Within r2SCAN meta-GGA, Li3NbS2Se2 [Cc] (Cc order with 53% unlike pairs) (remark: doubtful: a label or description may not fit the structure that was computed) is found to have a calculated band gap of 2.76 eV.
CoPt4 [R-3m] (spins 120° spiral) was studied in GGA-PBEsol, where its mean distance to the nearest neighbour equals 2.636 Å.
Mg2Cd3InCu2 [C222, No. 21] (at the lattice parameters of Mg2Cd3AgCu2) was studied in GGA-PBEsol, where its calculated band gap equals 0.00 eV.
Within GGA-PBEsol, Na2SiN2 [C2/m, No. 12] (at the lattice parameters of Na2CN2) (remark: doubtful) is found to have a hole mass (harmonic mean over directions) of 1.438 m_e.
Within HSE06 hybrid DFT, BeCdGe2As4 [I-42m] (on the lattice of BeZnGe2As4) is found to have a calculated band gap of 0.37 eV.
MgZnTe2O8 [P2, No. 3] was studied in GGA-PBEsol, where its volume equals 11.2 Å³ per atom.
Within GGA-PBEsol, Bi2Sn3Sb6 [R3m, No. 160] (at a pressure of 1 GPa) is found to have a volume of 29.2 Å³ per atom.
Within MACE-MPA-0 (machine-learned potential), BeHgCdS3 [Imm2, No. 44] (remark: without LO-TO splitting) is found to have a top optical phonon of 476 cm⁻¹.
Within GGA-PBEsol, NaLiRaSnSe4 [I-4] (-0.8% biaxial strain in the (001) plane) is found to have a median energy of the optical transitions of 4.985 eV, an energy relative to the unstrained cell of 0.798 meV/atom and a mean in-plane stress, positive in tension of -0.542 GPa.
VMo2PtTe8 [P2/m, No. 10] was studied in HSE06 hybrid DFT (remark: doubtful), where its largest spin moment on one atom equals 1.945 μB.
Within r2SCAN meta-GGA, K6ZnCdH10 [I-42m] (+2% biaxial strain in the (001) plane) is found to have a lattice constant a of 7.678 Å, a lattice constant c of 11.26 Å, a density of 2.113 g/cm³, a mean distance to the nearest neighbour of 2.174 Å, a shortest distance from H to its first shell of neighbours of 1.652 Å and a longest distance from H to its first shell of neighbours of 2.821 Å.
Sr2BiI [R-3m] was studied in evGW0@PBEsol, where its calculated band gap equals 1.85 eV.
Within r2SCAN meta-GGA, Au3Sn [I4/mmm] is found to have a density of states within about 0.2 eV of the Fermi level of 0.261 states/eV per atom and a mean Fermi velocity of 9.628 10⁵ m/s.
SbSe2 [C2/m, No. 12] (relaxed from C2) was studied in r2SCAN+D3(BJ), where its energy relative to the C2/m structure equals 0.44 meV/atom.
ZnWO4 [P2/c] (at 10 GPa) was studied in r2SCAN meta-GGA, where its mean electron mass equals 1.45 electron masses.
Within PET-OMAD-S (machine-learned potential), Ba2NiPtS6 [P3m1, No. 156] (remark: without LO-TO splitting) is found to have a top optical phonon of 344 cm⁻¹.
Within r2SCAN-L, WRu4 [I4/m] is found to have a density of states within about 0.2 eV of the Fermi level of 1.025 states/eV per atom.
W2Ru5Ni [Amm2, No. 38] ((001) in-plane biaxial strain of +2%) was studied in HSEsol, where its calculated band gap equals 0.00 eV.
Within r2SCAN meta-GGA, MnSn6 [Cmcm, No. 63] (at a pressure of 3 GPa) is found to have a density of states within about 0.4 eV of the Fermi level of 0.516 states/eV per atom, a spin polarisation near the Fermi level of -6.34 % and a largest spin moment on one atom of 3.776 μB.
Within HSE06 hybrid DFT, Sb7GaP2As6 [Pmm2, No. 25] (at the lattice parameters of In7GaP2As6) is found to have a calculated band gap of 0.00 eV.
In experiments on Np (Pnma), the volume is 19.22 Å³/atom (diffraction). Within PET-OMat-S (machine-learned potential), Np [Im-3m, No. 229] is found to have a volume of 18.1 Å³ per atom.
Within PET-OMat-S (machine-learned potential), ordered Sc0.25Al0.75N [R3m, No. 160] (at the lattice parameters of GaAl3N4) is found to have a bulk modulus of 215 GPa.
Within HSE12s, C2N2S3 [Pnma, No. 62] (at a pressure of 4 GPa) is found to have a calculated smallest direct gap of 3.679 eV and a hole mass (harmonic mean over directions) of 1.818 m_e.
ScTaFeGe2 [C2/m, No. 12] (at the lattice parameters of ScZrFeGe2) was studied in r2SCAN+rVV10, where its density of states within about 0.2 eV of the Fermi level equals 0.453 states/eV per atom.